Simulation summary

- clinopyroxene LiCrGe₂O₆ in P2₁/c: PBE+D3 unit-cell edge length a 9.613 Å, unit-cell edge length b 8.724 Å, length of lattice vector c 5.344 Å, lattice parameter β 103.03 °; vs measured: a = 9.792, b = 8.715, c = 5.335 Å (monoclinic pyroxene, low-temperature, 2 K, neutron powder diffraction, on the paper's own axes)
- antifluorite magnesium germanide: vdW-DF2 unit-cell edge length a 6.489 Å; vs measured: a = 6.38 Å (antifluorite, 298 K)
- hexagonal Mn5Si3 in P63/mcm: RPBE unit-cell edge length a 6.966 Å, length of lattice vector c 4.842 Å; vs measured: a = 6.912, c = 4.812 Å
- tetragonal thallium indium ditelluride in I4/mcm: rVV10 unit-cell edge length a 8.664 Å, length of lattice vector c 7.343 Å; vs measured: a = 8.494 Å
- alpha-strontium metasilicate: LAK unit-cell edge length a 12.378 Å, unit-cell edge length b 7.173 Å, length of lattice vector c 10.943 Å, lattice parameter β 111.55 °; vs measured: a = 12.305, b = 7.129, c = 10.861 Å (single crystal, single-crystal diffraction, on the paper's own axes)
- orthopyroxene-type manganese metagermanate: vdW-DF-cx unit-cell edge length a 5.459 Å, unit-cell edge length b 19.325 Å, length of lattice vector c 9.217 Å; vs measured: a = 5.437, b = 19.245, c = 9.228 Å (diffraction, on the paper's own axes)
- orthorhombic perovskite strontium plumbate: B3LYP unit-cell edge length a 6.060 Å, unit-cell edge length b 8.421 Å, length of lattice vector c 5.918 Å; vs measured: a = 5.952 Å (14 K, powder XRD, on the paper's own axes)
- alpha-boron suboxide: B3LYP unit-cell edge length a 5.377 Å, length of lattice vector c 12.309 Å; vs measured: a = 5.374, c = 12.331 Å (diffraction)
- eulytine-type bismuth germanate: PBE unit-cell edge length a 10.706 Å; vs measured: a = 10.524 Å (eulytite, 293 K, neutron diffraction)
- cotunnite-type CaH2 in Pnma: vdW-DF-cx unit-cell edge length a 5.833 Å, unit-cell edge length b 3.539 Å, length of lattice vector c 6.719 Å; vs measured: a = 5.925, b = 3.581, c = 6.776 Å (diffraction, on the paper's own axes)
- KF in Fm-3m: PBE0 unit-cell edge length a 5.365 Å; vs measured: a = 5.35 Å (single crystal)
- Sc₅Pb₃ in P6₃/mcm: revPBE+D3 unit-cell edge length a 8.423 Å, length of lattice vector c 6.044 Å; vs measured: a = 8.467, c = 6.158 Å (diffraction)
- YCl₃ (yttrium chloride) in C2/m: revPBE+D3 unit-cell edge length a 6.829 Å, unit-cell edge length b 11.789 Å, length of lattice vector c 6.303 Å, lattice parameter β 111.17 °; vs measured: a = 6.92, b = 11.94, c = 6.44 Å (diffraction, on the paper's own axes)
- β-HfB₂O₅: vdW-DF-cx unit-cell edge length a 4.380 Å, unit-cell edge length b 6.914 Å, length of lattice vector c 8.981 Å, lattice parameter β 90.77 °; vs measured: a = 4.384, b = 6.905, c = 8.973 Å (X-ray diffraction, on the paper's own axes)
- B2 YRh in Pm3̄m: r²SCAN+D4 unit-cell edge length a 3.405 Å; vs measured: a = 3.407 Å (experimental lattice constant quoted from Seipler et al.)
- mullite-type Bi₂Ga₄O₉: HSE06 unit-cell edge length a 7.991 Å, unit-cell edge length b 8.323 Å, length of lattice vector c 5.914 Å; vs measured: a = 7.733, b = 8.173, c = 5.823 Å (293 K, diffraction, on the paper's own axes)